Relaxed structures from a DFT study of Cu on Ti's site in SrTiO3 (Pm-3m)

They can include metastable forms and reference structures, such as a clean host or a free molecule. Learned potentials proposed many of the starting structures, and made any amorphous part.

A periodic cell (1 Cu, 36 O, 12 Sr and 11 Ti atoms, charge -1, net moment 2 μB), relaxed in HSE06 with forces of up to 0.13 eV/Å left:
60
Lattice="3.9067 7.8133 3.9067 3.9067 3.9067 -7.8133 -3.9067 7.8133 -3.9067" pbc="T T T"
Sr 0.022 11.745 -11.696
O 1.859 11.684 -9.655
O 1.899 5.979 -7.811
O 2.022 9.646 -7.806
Sr 0.016 11.744 -7.841
O 1.897 13.788 -7.776
O -1.84 7.817 -5.975
O 2.064 11.721 -5.966
Ti 1.975 5.868 -5.863
O 3.875 5.962 -5.914
Ti 1.949 9.769 -5.87
Ti 5.856 9.751 -5.861
O 0.014 9.88 -5.927
Ti 1.948 13.671 -5.89
O 3.916 13.779 -5.911
O 3.912 9.676 -5.798
Ti -1.954 9.766 -5.837
O 0.003 13.567 -5.789
O 3.91 17.474 -5.8
O 1.852 7.822 -5.739
O 5.769 11.73 -5.743
O 1.854 15.631 -5.741
O 1.901 2.071 -3.906
O 2.012 5.75 -3.896
O -2 5.968 -3.909
Sr -0.021 7.828 -3.888
Sr 3.928 7.799 -3.935
O -1.886 9.658 -3.942
O 5.92 9.665 -3.898
O 1.908 9.885 -3.909
Sr -0.017 11.697 -3.887
Sr 3.91 11.719 -3.907
O 2.021 13.563 -3.902
Sr 3.907 15.627 -3.915
O 2.069 7.814 -2.069
O 5.955 11.721 -2.058
O -1.848 11.761 -2.062
Ti -1.954 5.878 -1.964
Ti 1.953 5.856 -1.956
O 0.012 5.96 -2.01
Cu -1.951 9.768 -1.955
Ti 1.932 9.757 -1.965
O 3.913 9.87 -2.006
Ti 1.955 13.668 -1.97
O 0.013 13.784 -2.009
O 0.041 9.671 -1.898
Ti 5.855 9.769 -1.947
O 3.915 13.577 -1.896
O 1.858 3.916 -1.842
O 1.872 11.726 -1.843
Sr 0.023 3.887 0.019
O 1.899 5.988 0
Sr -0.022 7.833 -0.026
Sr 3.906 7.814 0.001
O 2.019 9.655 0.004
Sr -0.021 11.699 -0.031
Sr 3.906 11.721 -0.007
O 2.061 11.717 1.843
Ti 1.95 9.768 1.946
O 3.914 9.668 2.006

A periodic cell (1 Cu, 36 O, 12 Sr and 11 Ti atoms, charge -2, net moment 1 μB), relaxed in HSE06 with forces of up to 0.17 eV/Å left:
60
Lattice="3.9067 7.8133 3.9067 3.9067 3.9067 -7.8133 -3.9067 7.8133 -3.9067" pbc="T T T"
Ti 1.932 9.769 -9.768
O 1.752 11.557 -9.659
O 1.942 5.964 -7.817
O 1.937 9.584 -7.805
Sr -0.002 11.723 -7.825
O 1.96 13.774 -7.799
O -1.765 7.81 -5.962
O 2.102 11.71 -5.983
O 2.122 3.896 -5.948
Ti 2 5.855 -5.859
O 3.817 6.046 -5.851
O 3.893 9.619 -5.897
Ti 1.956 9.741 -5.87
O 0.007 9.939 -5.856
O -0.007 13.487 -5.883
Ti 1.948 13.662 -5.93
O 3.896 13.835 -5.867
O 3.889 17.341 -5.89
Ti -1.946 9.756 -5.804
O 5.686 11.757 -5.766
O 1.765 15.618 -5.775
O 1.759 7.814 -5.728
O 1.975 2.045 -3.909
O 1.906 5.735 -3.904
O -1.934 5.913 -3.929
Sr -3.882 7.817 -3.887
Sr -0.031 7.799 -3.888
Sr 3.94 7.806 -3.939
O -1.957 9.65 -3.938
O 5.842 9.7 -3.903
O 2 9.877 -3.928
Sr 0.004 11.699 -3.91
Sr 3.908 11.716 -3.911
O 1.931 13.568 -3.923
Sr 3.902 15.604 -3.917
O -1.78 3.855 -2.067
O 2.149 7.799 -2.104
O -1.753 11.867 -2.08
Ti 1.951 5.862 -1.956
O 0.09 9.567 -1.979
Ti 1.909 9.747 -1.967
Cu -1.953 9.758 -1.961
O 3.887 13.498 -1.984
Ti 1.971 13.662 -1.975
O 0.013 5.992 -1.934
Ti 5.843 9.754 -1.945
O 3.928 9.929 -1.942
O 1.785 11.718 -1.883
O 0.018 13.898 -1.94
O 1.805 3.903 -1.848
Sr 0.019 3.879 0.007
O 1.97 6.026 -0.028
Sr -0.017 7.822 -0.022
Sr 3.913 7.815 -0.004
O 1.966 9.647 -0.014
Sr -0.023 11.698 -0.033
Sr 3.907 11.705 -0.01
Ti 1.976 5.841 1.944
O 3.918 9.59 1.942
Ti 1.955 9.759 1.948

A periodic cell (1 Cu, 36 O, 12 Sr and 11 Ti atoms, charge -3), relaxed in HSE06:
60
Lattice="3.9067 7.8133 3.9067 3.9067 3.9067 -7.8133 -3.9067 7.8133 -3.9067" pbc="T T T"
Cu 1.955 13.595 -9.751
O 1.783 11.543 -9.557
O 2.002 6.045 -7.83
O 1.949 9.511 -7.806
Sr 0.012 11.74 -7.822
O 1.992 13.916 -7.66
O 2.084 11.715 -6.047
Ti 2 5.829 -5.853
O 3.903 9.647 -5.914
Ti 1.966 9.717 -5.878
O 0.022 9.931 -5.871
O -0.013 13.515 -5.87
Ti 1.953 13.633 -5.898
O 3.901 17.375 -5.928
O 3.766 6.076 -5.801
Ti -1.935 9.718 -5.845
O 3.911 13.796 -5.787
O 1.762 7.844 -5.667
O 5.742 11.769 -5.692
O 1.809 15.647 -5.63
O -1.99 9.577 -4.069
O 2.024 2.188 -3.959
O 1.879 5.683 -3.9
O -1.902 6.021 -3.921
Sr -3.862 7.815 -3.882
Sr -0.032 7.802 -3.879
Sr 3.959 7.781 -3.946
O 5.82 9.616 -3.911
O 2.045 9.949 -3.939
Sr -0.003 11.631 -3.894
Sr 3.929 11.7 -3.906
O 1.89 13.47 -3.875
Sr 3.937 15.594 -3.923
O 2.15 7.804 -2.163
O -1.774 11.887 -2.172
O 2.103 15.635 -2.194
O 6.006 11.738 -2.139
Ti -1.962 5.861 -1.964
O 0.154 9.61 -2.049
Ti 1.935 9.708 -1.974
Ti 1.973 13.63 -1.984
O 3.876 13.551 -2.016
Ti 1.952 5.827 -1.941
O 0.016 5.983 -1.924
Ti 5.853 9.72 -1.926
O 3.952 9.925 -1.919
O 0.017 13.878 -1.901
O 1.833 3.932 -1.798
O 1.836 11.732 -1.788
Sr 0.069 3.844 0.048
O 1.967 6.106 -0.03
Sr -0.034 7.821 -0.049
Sr 3.894 7.788 0.013
O 1.917 9.577 -0.016
Sr -0.025 11.67 -0.042
Sr 3.908 11.696 -0.01
O 2.081 11.673 1.753
O 3.914 9.641 1.851
Ti 1.978 5.832 1.955
Ti 1.962 9.758 1.95

A periodic cell (1 Cu, 36 O, 12 Sr and 11 Ti atoms, charge +1, net moment 4 μB), relaxed in DD-RSH-CAM with forces of up to 0.12 eV/Å left:
60
Lattice="3.9067 7.8133 3.9067 3.9067 3.9067 -7.8133 -3.9067 7.8133 -3.9067" pbc="T T T"
Ti 1.963 9.805 -9.716
O 1.95 11.714 -9.67
O 1.953 15.637 -9.685
Sr -0.026 11.711 -7.853
O 1.947 13.673 -7.85
Sr 0.043 7.802 -7.808
Sr 3.862 7.847 -7.824
O 1.901 9.709 -7.8
Ti -1.965 9.756 -6.007
O 1.937 11.755 -5.972
O 1.951 15.581 -5.978
Ti 1.977 5.858 -5.876
O 3.902 5.854 -5.94
O -1.944 7.812 -5.864
O 3.901 9.787 -5.889
O 3.907 13.664 -5.867
Ti 5.834 13.672 -5.853
O 3.881 17.565 -5.878
O 0.013 5.865 -5.841
O 1.948 7.828 -5.836
O -0.035 9.776 -5.764
Ti 1.949 9.768 -5.84
O -0.002 13.673 -5.833
Ti 1.955 13.672 -5.724
O -1.954 5.89 -3.893
O 1.978 5.862 -3.903
Sr 0.045 7.769 -3.888
Sr 3.855 7.841 -3.912
O -1.956 9.766 -3.867
O 2.002 9.818 -3.929
O 5.845 9.818 -3.912
Sr 0.009 11.741 -3.864
Sr 3.924 11.715 -3.877
Sr 7.773 11.695 -3.918
O 1.965 13.665 -3.91
O 5.819 13.678 -3.906
O 1.961 17.535 -3.919
O 1.949 3.899 -1.986
Ti 1.979 5.835 -1.973
O 1.947 7.812 -1.966
O 3.909 9.746 -1.951
Cu -1.95 9.769 -1.95
O 0.012 9.779 -2.029
Ti 1.93 9.774 -1.95
Ti 5.853 9.768 -2.039
O 0.039 1.95 -1.871
O -0.012 5.855 -1.936
O 1.973 11.73 -1.932
O 5.849 11.71 -1.938
O 0.02 13.67 -1.948
Ti 1.956 13.695 -1.875
O 1.959 5.835 0.006
Sr 0.058 7.786 -0.002
Sr 3.845 7.812 -0.004
O 1.964 9.761 -0.003
Sr 0.054 11.741 0.007
Sr 3.881 11.736 -0.018
Ti 1.942 5.82 1.926
O 1.974 7.819 1.939
O 1.957 11.709 1.941

A periodic cell (1 Cu, 36 O, 12 Sr and 11 Ti atoms, charge -1, net moment 2 μB), relaxed in DD-RSH-CAM with forces of up to 0.14 eV/Å left:
60
Lattice="3.9067 7.8133 3.9067 3.9067 3.9067 -7.8133 -3.9067 7.8133 -3.9067" pbc="T T T"
Sr 0.012 11.731 -11.705
O 1.91 11.702 -9.719
O 1.931 5.918 -7.808
O 1.985 9.717 -7.804
Sr 0.01 11.733 -7.845
O 1.934 13.723 -7.792
O 1.999 3.911 -5.908
Ti 1.994 5.865 -5.863
O 3.892 5.909 -5.88
O -1.895 7.82 -5.909
O 0.013 9.821 -5.887
Ti 1.952 9.768 -5.87
O 2.004 11.723 -5.906
Ti 1.946 13.673 -5.904
O 3.913 13.723 -5.88
O 1.904 7.821 -5.804
O 3.913 9.729 -5.837
Ti -1.953 9.764 -5.824
O 5.823 11.73 -5.807
O 0.006 13.628 -5.829
O 1.91 15.628 -5.807
O 3.914 17.531 -5.837
O 1.936 2.008 -3.91
O 1.974 5.814 -3.899
O -1.969 5.907 -3.903
Sr -0.017 7.825 -3.892
Sr 3.924 7.801 -3.932
O -1.922 9.723 -3.926
O 5.89 9.726 -3.902
O 1.945 9.821 -3.905
Sr -0.013 11.707 -3.884
Sr 3.914 11.722 -3.917
O 1.984 13.626 -3.898
Sr 3.904 15.631 -3.918
O -1.9 3.904 -2
Ti -1.962 5.893 -1.967
O 0.012 5.905 -1.971
Ti 1.949 5.856 -1.957
O 2.017 7.817 -2.003
Cu -1.95 9.768 -1.955
Ti 1.913 9.76 -1.966
O 3.918 9.815 -1.975
O -1.899 11.742 -1.998
O 0.01 13.729 -1.971
Ti 1.968 13.666 -1.977
O 1.919 3.915 -1.904
O 0.025 9.723 -1.931
Ti 5.842 9.771 -1.94
O 1.922 11.723 -1.899
O 3.91 13.632 -1.926
Sr 0.017 3.891 0.011
O 1.938 5.916 -0.001
Sr -0.016 7.828 -0.018
Sr 3.909 7.81 0.005
O 1.987 9.717 0.001
Sr -0.012 11.714 -0.023
Sr 3.901 11.72 0.001
Ti 1.95 9.768 1.946
Ti 1.958 5.83 1.954
O 3.917 9.724 1.975

A periodic cell (1 Cu, 36 O, 12 Sr and 11 Ti atoms, charge -2, net moment 1 μB), relaxed in DD-RSH-CAM with forces of up to 0.10 eV/Å left:
60
Lattice="3.9067 7.8133 3.9067 3.9067 3.9067 -7.8133 -3.9067 7.8133 -3.9067" pbc="T T T"
Ti 1.933 9.763 -9.767
O 1.775 11.551 -9.672
O 1.94 5.948 -7.819
O 1.942 9.601 -7.804
Sr 0.003 11.723 -7.83
O 1.957 13.764 -7.773
O -1.787 7.807 -5.956
O 2.083 11.711 -5.967
O 2.1 3.899 -5.941
Ti 1.99 5.859 -5.859
O 3.802 6.026 -5.855
O 3.893 9.64 -5.894
Ti 1.958 9.746 -5.868
O 0.009 9.919 -5.862
O -0.009 13.507 -5.876
Ti 1.947 13.664 -5.921
O 3.899 13.813 -5.863
O 3.893 17.362 -5.889
Ti -1.945 9.754 -5.814
O 5.707 11.759 -5.778
O 1.788 15.622 -5.782
O 1.772 7.819 -5.747
O -1.956 9.662 -3.963
O 1.974 2.037 -3.922
O 1.909 5.751 -3.904
O -1.937 5.901 -3.924
Sr -3.881 7.816 -3.887
Sr -0.028 7.803 -3.886
Sr 3.936 7.803 -3.941
O 5.845 9.711 -3.908
O 1.997 9.861 -3.929
Sr -0.001 11.697 -3.904
Sr 3.908 11.715 -3.914
O 1.933 13.576 -3.91
Sr 3.9 15.606 -3.918
O 2.135 7.794 -2.084
O -1.775 11.874 -2.066
Ti 1.95 5.858 -1.958
O 0.105 9.586 -1.976
Ti 1.918 9.745 -1.968
Cu -1.953 9.759 -1.961
O 3.879 13.518 -1.979
Ti 1.967 13.66 -1.971
O 1.825 3.903 -1.864
O 0.014 5.971 -1.936
Ti 5.846 9.757 -1.949
O 3.935 9.909 -1.947
O 1.808 11.715 -1.891
O 0.013 13.876 -1.942
Sr 0.022 3.88 0.01
O 1.966 6.01 -0.029
Sr -0.021 7.823 -0.024
Sr 3.915 7.814 -0.004
O 1.969 9.663 -0.014
Sr -0.023 11.697 -0.034
Sr 3.907 11.706 -0.007
Ti 1.974 5.848 1.942
O 3.915 9.612 1.94
Ti 1.955 9.758 1.947
O 2.106 11.666 1.853

A periodic cell (1 Cu, 36 O, 12 Sr and 11 Ti atoms, charge -3), relaxed in DD-RSH-CAM with forces of up to 0.11 eV/Å left:
60
Lattice="3.9067 7.8133 3.9067 3.9067 3.9067 -7.8133 -3.9067 7.8133 -3.9067" pbc="T T T"
Cu 1.957 13.615 -9.758
O 1.793 11.524 -9.57
O 1.996 6.032 -7.831
O 1.952 9.517 -7.804
Sr 0.02 11.748 -7.828
O 1.991 13.894 -7.639
O 2.075 11.716 -6.029
Ti 1.984 5.837 -5.853
Ti -1.935 9.724 -5.858
Ti 1.965 9.723 -5.878
O 3.901 9.658 -5.911
O 0.024 9.922 -5.878
O -0.013 13.523 -5.862
Ti 1.952 13.637 -5.882
O 3.901 17.38 -5.927
O 3.744 6.058 -5.804
O 3.912 13.783 -5.784
O 1.765 7.847 -5.678
O 5.75 11.77 -5.701
O 1.82 15.65 -5.637
O -1.985 9.581 -4.091
O 2.024 2.174 -3.964
Sr 3.965 7.77 -3.951
O 1.878 5.695 -3.9
O -1.904 6.005 -3.92
Sr -3.854 7.821 -3.873
Sr -0.037 7.807 -3.874
O 5.822 9.63 -3.912
O 2.046 9.935 -3.939
Sr -0.011 11.62 -3.888
Sr 3.928 11.698 -3.907
O 1.89 13.477 -3.869
Sr 3.937 15.595 -3.923
O 2.149 7.803 -2.151
O -1.782 11.906 -2.16
O 2.094 15.635 -2.189
O 5.992 11.739 -2.127
Ti -1.96 5.85 -1.96
O 0.176 9.608 -2.042
Ti 1.948 9.711 -1.974
Ti 1.968 13.636 -1.978
O 3.87 13.557 -2.014
Ti 1.954 5.83 -1.943
O 0.018 5.97 -1.926
Ti 5.858 9.726 -1.933
O 3.957 9.911 -1.919
O 0.017 13.873 -1.903
O 1.842 3.935 -1.811
O 1.845 11.733 -1.801
Sr -0.044 7.827 -0.055
O 1.964 6.1 -0.033
Sr 3.894 7.789 0.01
O 1.923 9.589 -0.015
Sr -0.033 11.662 -0.05
Sr 3.907 11.697 -0.008
Sr 0.078 3.836 0.055
O 3.912 9.652 1.85
O 2.072 11.669 1.763
Ti 1.962 9.758 1.949
Ti 1.975 5.846 1.951

A periodic cell (36 O, 12 Sr and 12 Ti atoms), relaxed in DD-RSH-CAM with forces of up to 0.13 eV/Å left:
60
Lattice="3.9067 7.8133 3.9067 3.9067 3.9067 -7.8133 -3.9067 7.8133 -3.9067" pbc="T T T"
O 0.019 9.745 -9.754
Ti 1.923 13.671 -9.779
O 1.955 11.719 -9.748
O 1.961 5.875 -7.807
Sr 3.886 7.807 -7.822
O 1.978 9.753 -7.802
Sr -0.018 11.723 -7.825
O 1.961 13.69 -7.807
Sr 3.893 15.626 -7.823
O 1.995 3.903 -5.873
Ti 1.918 5.86 -5.871
O 3.935 5.882 -5.868
O -1.91 7.815 -5.87
Ti -1.976 9.76 -5.864
O 0.021 9.788 -5.868
Ti 1.927 9.765 -5.882
Ti 5.827 9.76 -5.859
O 1.99 11.724 -5.868
Ti 1.937 13.672 -5.881
O 3.923 13.694 -5.862
Ti 5.839 13.669 -5.876
O 0.027 5.842 -5.844
O 1.957 7.818 -5.84
O 3.93 9.751 -5.847
O 5.859 11.722 -5.841
O 0.019 13.654 -5.845
O 1.95 15.624 -5.842
O 1.96 1.965 -3.908
O 1.979 5.842 -3.903
O -1.947 5.876 -3.896
Sr -0.011 7.809 -3.915
Sr 3.884 7.809 -3.912
O -1.926 9.751 -3.908
O 1.958 9.786 -3.896
O 5.886 9.751 -3.91
Sr -0.016 11.717 -3.919
Sr 3.89 11.719 -3.918
Sr 7.788 11.72 -3.913
O 1.981 13.66 -3.895
Sr 3.892 15.623 -3.923
O -1.915 3.906 -1.962
Ti -1.971 5.859 -1.976
O 0.018 5.877 -1.959
Ti 1.936 5.855 -1.958
O 1.988 7.815 -1.964
Ti 1.931 9.764 -1.973
O 3.924 9.786 -1.96
Ti 5.839 9.768 -1.953
O -1.911 11.724 -1.97
O 0.025 13.698 -1.96
Ti 1.916 13.67 -1.978
O 0.022 1.933 -1.943
O 1.952 3.905 -1.938
O 0.018 9.75 -1.942
O 1.953 11.723 -1.93
O 1.959 5.875 0
Sr -0.01 7.81 -0.013
Sr 3.886 7.812 -0.013
O 1.974 9.753 0.009
Sr 3.89 11.721 -0.01

A periodic cell (1 Cu, 36 O, 12 Sr and 11 Ti atoms, charge +1, net moment 4 μB), relaxed in HSE06 with forces of up to 0.12 eV/Å left:
60
Lattice="3.9067 7.8133 3.9067 3.9067 3.9067 -7.8133 -3.9067 7.8133 -3.9067" pbc="T T T"
Ti 1.959 9.793 -9.716
O 1.95 11.697 -9.671
O 1.955 15.654 -9.683
Sr -0.021 11.719 -7.854
Sr 0.035 7.803 -7.808
Sr 3.878 7.839 -7.819
O 1.892 9.704 -7.796
O 1.947 13.672 -7.845
Ti -1.966 9.757 -5.991
O 1.932 11.752 -5.981
O 1.95 15.583 -5.982
Ti 1.966 5.86 -5.878
O 3.885 5.856 -5.941
O -1.943 7.81 -5.863
O 3.901 9.79 -5.889
O 3.905 13.663 -5.871
Ti 5.83 13.672 -5.852
O 3.886 17.561 -5.872
O 1.943 3.898 -5.838
O 0.004 5.866 -5.845
O 1.943 7.828 -5.837
Ti 1.959 9.763 -5.835
O -0.033 9.779 -5.748
Ti 1.947 13.67 -5.74
O -1.954 5.888 -3.897
O 1.973 5.862 -3.906
Sr 0.033 7.782 -3.878
Sr 3.867 7.829 -3.919
O -1.958 9.766 -3.875
O 2.008 9.824 -3.93
O 5.848 9.824 -3.907
Sr 0 11.736 -3.861
Sr 3.921 11.716 -3.881
Sr 7.789 11.703 -3.91
O 1.965 13.668 -3.921
O 5.814 13.676 -3.905
O 1.962 17.526 -3.91
O 1.95 3.9 -1.982
Ti 1.974 5.837 -1.976
O 1.95 7.813 -1.966
Cu -1.945 9.77 -1.951
O 0.033 9.779 -2.028
Ti 5.856 9.775 -2.036
O 0.015 13.673 -1.954
O 0.038 1.95 -1.866
O -0.012 5.853 -1.935
O 3.901 5.859 -1.936
O 3.92 9.744 -1.946
Ti 1.939 9.771 -1.947
O 1.975 11.731 -1.939
Ti 1.955 13.692 -1.878
O 1.96 5.837 0.005
Sr 0.044 7.793 -0.008
Sr 3.851 7.807 -0.005
O 1.972 9.762 -0.001
Sr 0.041 11.733 -0.002
Sr 3.884 11.736 -0.016
Ti 1.947 5.833 1.926
O 1.975 7.822 1.94
O 1.958 11.706 1.94

A periodic cell (1 Cu, 36 O, 12 Sr and 11 Ti atoms, net moment 3 μB), relaxed in HSE06 with forces of up to 0.12 eV/Å left:
60
Lattice="3.9067 7.8133 3.9067 3.9067 3.9067 -7.8133 -3.9067 7.8133 -3.9067" pbc="T T T"
O 0.012 9.741 -9.753
O 1.967 11.688 -9.738
O 2.048 5.884 -7.771
O 1.986 9.741 -7.803
O -1.937 9.783 -7.812
Sr 0.007 11.685 -7.802
Sr 3.883 11.727 -7.832
O 1.916 13.703 -7.783
Sr 3.879 15.619 -7.819
O 1.994 3.909 -5.872
Ti 1.837 5.865 -5.866
O 3.964 5.889 -5.87
O -1.897 7.817 -5.875
Ti 5.818 9.73 -5.854
Ti 1.926 9.755 -5.876
O 1.999 11.722 -5.873
Ti 1.933 13.67 -5.891
O 0.025 5.835 -5.824
O 1.94 7.818 -5.827
O 3.919 9.742 -5.845
Ti -1.987 9.761 -5.84
O 0.014 9.802 -5.848
O 5.846 11.734 -5.823
O 0.017 13.643 -5.792
O 3.925 13.704 -5.833
O 1.937 15.627 -5.828
O 2.112 5.843 -3.944
O -1.966 5.874 -3.908
Sr -0.051 7.848 -3.883
Sr 3.909 7.85 -3.885
O -1.998 9.751 -3.916
O 1.973 9.798 -3.902
O 5.879 9.753 -3.903
Sr -0.033 11.7 -3.906
Sr 3.88 11.702 -3.94
Sr 7.791 11.695 -3.922
O 1.993 13.653 -3.882
Sr 3.88 15.65 -3.945
O -1.91 3.899 -1.96
Ti -1.969 5.892 -1.99
O 0.04 5.87 -2.02
O 2.004 7.812 -1.989
O 0.042 9.743 -1.952
Ti 1.925 9.771 -1.977
O 3.92 9.799 -1.95
O -1.884 11.761 -1.972
O 0.017 13.727 -1.974
Ti 1.884 13.671 -1.986
O 1.95 3.913 -1.949
Ti 1.963 5.862 -1.942
Cu -1.898 9.771 -1.942
Ti 5.842 9.782 -1.939
O 1.947 11.728 -1.924
Sr -0.01 3.94 -0.041
O 1.93 5.896 -0.011
Sr 3.89 7.819 -0.013
O 1.963 9.744 0.008
Sr 3.874 11.705 0.015
O 3.923 9.742 1.924
Ti 1.939 9.761 1.923

A periodic cell (1 Cu, 36 O, 12 Sr and 11 Ti atoms, charge -2, net moment 1 μB), relaxed in HSE06 with forces of up to 0.18 eV/Å left:
60
Lattice="3.9067 7.8133 3.9067 3.9067 3.9067 -7.8133 -3.9067 7.8133 -3.9067" pbc="T T T"
Ti 1.946 9.764 -9.759
O 1.845 11.551 -9.587
O 1.961 6.029 -7.804
O 1.993 9.532 -7.8
Sr 0.009 11.731 -7.829
O 1.944 13.838 -7.726
O 2.039 11.713 -6.022
Ti 2.019 5.864 -5.861
O 3.881 5.961 -5.861
Ti 1.958 9.756 -5.862
O 0.024 9.87 -5.908
Ti 1.955 13.674 -5.899
O 3.908 13.772 -5.851
O 3.898 17.412 -5.852
O 3.903 9.708 -5.843
Ti -1.944 9.754 -5.821
O -0.008 13.569 -5.819
O 1.862 7.815 -5.671
O 5.773 11.77 -5.692
O 1.836 15.63 -5.689
O -1.926 9.596 -3.996
O 1.951 2.126 -3.929
O 1.972 5.696 -3.897
O -1.951 5.977 -3.924
Sr -3.878 7.816 -3.887
Sr -0.014 7.806 -3.888
Sr 3.937 7.811 -3.929
O 5.875 9.643 -3.893
O 1.947 9.93 -3.919
Sr 0.003 11.703 -3.895
Sr 3.915 11.72 -3.898
O 1.972 13.498 -3.889
Sr 3.912 15.608 -3.911
O 2.063 7.812 -2.144
O 5.972 11.724 -2.095
O 2.084 15.626 -2.128
O 0.02 5.918 -1.972
Ti 1.958 5.86 -1.953
O 0.041 9.659 -1.953
Cu -1.946 9.762 -1.954
Ti 1.903 9.752 -1.958
O 3.912 9.871 -1.968
Ti 1.975 13.67 -1.971
O 0.025 13.833 -1.961
Ti 5.85 9.759 -1.934
O 3.916 13.567 -1.939
O 1.884 3.916 -1.794
O 1.856 11.718 -1.816
Sr 0.039 3.882 0.025
O 1.927 6.089 -0.015
Sr -0.028 7.826 -0.03
Sr 3.914 7.816 0.006
O 1.964 9.595 -0.013
Sr -0.018 11.706 -0.021
Sr 3.912 11.715 -0.009
O 2.076 4.069 1.771
O 2.059 11.667 1.783
Ti 1.969 5.855 1.946
O 3.923 9.663 1.94
Ti 1.959 9.765 1.951

A periodic cell (1 Cu, 36 O, 12 Sr and 11 Ti atoms, charge +1), relaxed in DD-RSH-CAM:
60
Lattice="3.9067 7.8133 3.9067 3.9067 3.9067 -7.8133 -3.9067 7.8133 -3.9067" pbc="T T T"
O 0.002 9.786 -9.766
O 1.926 15.545 -9.786
Ti 1.986 9.681 -9.732
Sr 0.061 11.785 -7.87
O 1.949 13.698 -7.891
Sr -0.012 7.814 -7.8
Sr 3.964 7.752 -7.755
O -1.957 9.76 -7.794
O 1.948 9.768 -7.825
Ti -1.952 9.779 -5.957
O 3.983 5.826 -5.86
O 0.019 5.857 -5.86
Ti 1.856 5.876 -5.857
O 1.972 7.804 -5.866
O -0.001 9.752 -5.856
O 3.917 9.77 -5.854
O 1.952 11.727 -5.878
O 3.91 13.666 -5.864
O 1.964 15.631 -5.86
O 5.85 15.64 -5.865
Ti 1.937 9.768 -5.844
Ti 1.95 13.659 -5.763
Sr 3.959 7.747 -3.972
Sr 0.014 3.905 -3.916
O 1.96 5.849 -3.907
O -1.955 5.877 -3.905
O 5.861 9.748 -3.909
O 1.945 9.777 -3.907
Sr -0.063 11.654 -3.852
Sr 3.89 11.72 -3.898
O 1.955 13.679 -3.927
O 5.859 13.675 -3.91
Sr -3.845 7.894 -3.843
Sr -0.055 7.879 -3.842
O -1.95 9.742 -3.831
O -0.012 5.855 -1.96
Ti 1.967 5.858 -1.97
O 3.907 5.874 -1.959
Ti 2.049 9.75 -1.956
Cu -1.954 9.766 -1.954
O -0.077 9.8 -1.954
O 3.887 9.768 -1.955
Ti 5.936 9.768 -2.03
O 5.851 11.713 -1.963
O -0.003 13.652 -1.954
O 1.941 15.621 -1.955
O -0.004 1.96 -1.949
O 1.953 3.899 -1.937
O 1.933 7.821 -1.948
O -1.927 7.895 -1.934
O 1.961 11.725 -1.945
Ti 1.875 13.671 -1.877
Sr -0.058 7.873 -0.058
Sr -0.062 11.638 -0.063
O 1.957 5.857 0.011
Sr 3.915 7.812 -0.013
O 1.953 9.763 0.003
Ti 1.918 5.943 1.918
O 1.963 7.798 1.959
Ti 1.952 9.765 1.953

A periodic cell (1 Cu, 36 O, 12 Sr and 11 Ti atoms, net moment 1 μB), relaxed in DD-RSH-CAM with forces of up to 0.17 eV/Å left:
60
Lattice="3.9067 7.8133 3.9067 3.9067 3.9067 -7.8133 -3.9067 7.8133 -3.9067" pbc="T T T"
O 0.002 9.75 -9.75
O 1.97 11.701 -9.74
O 2.036 5.886 -7.763
O 1.986 9.743 -7.81
Sr 0.01 11.673 -7.8
O 1.93 13.703 -7.795
Sr 3.888 15.631 -7.811
O 1.978 3.913 -5.874
Ti 1.821 5.865 -5.866
O 3.958 5.892 -5.856
O -1.909 7.821 -5.875
Ti 1.933 9.75 -5.868
Ti 5.825 9.727 -5.866
O 0.014 9.807 -5.852
O 1.998 11.72 -5.88
Ti 1.946 13.67 -5.9
O 0.011 5.836 -5.823
O 1.927 7.819 -5.829
O 3.919 9.732 -5.846
Ti -1.982 9.758 -5.829
O 5.842 11.734 -5.82
O 0.013 13.645 -5.803
O 3.922 13.7 -5.836
O 1.937 15.623 -5.828
O 1.962 1.974 -3.903
O 2.097 5.843 -3.944
Sr -0.051 7.842 -3.881
Sr 3.915 7.858 -3.884
O 5.879 9.749 -3.9
O -1.986 9.752 -3.905
O 1.974 9.799 -3.904
Sr -0.026 11.706 -3.909
Sr 3.882 11.699 -3.946
Sr 7.793 11.686 -3.924
O 1.987 13.65 -3.88
Sr 3.879 15.656 -3.948
O -1.92 3.899 -1.963
Ti -1.962 5.9 -1.984
O 0.025 5.87 -2.015
Ti 1.977 5.863 -1.956
O 2.002 7.811 -1.991
Ti 1.928 9.769 -1.968
O 3.918 9.791 -1.954
O -1.878 11.753 -1.971
O 0.015 13.725 -1.973
Ti 1.892 13.667 -1.985
O 1.944 3.917 -1.943
O 0.041 9.741 -1.95
Cu -1.866 9.773 -1.947
Ti 5.847 9.786 -1.941
O 1.942 11.724 -1.924
Sr -0.01 3.946 -0.053
O 1.927 5.892 -0.011
Sr -0.015 7.815 -0.018
Sr 3.9 7.82 -0.017
O 1.965 9.742 0.009
Sr 3.878 11.701 0.019
O 1.929 13.694 -0.004
O 3.921 9.742 1.934
Ti 1.951 9.762 1.93
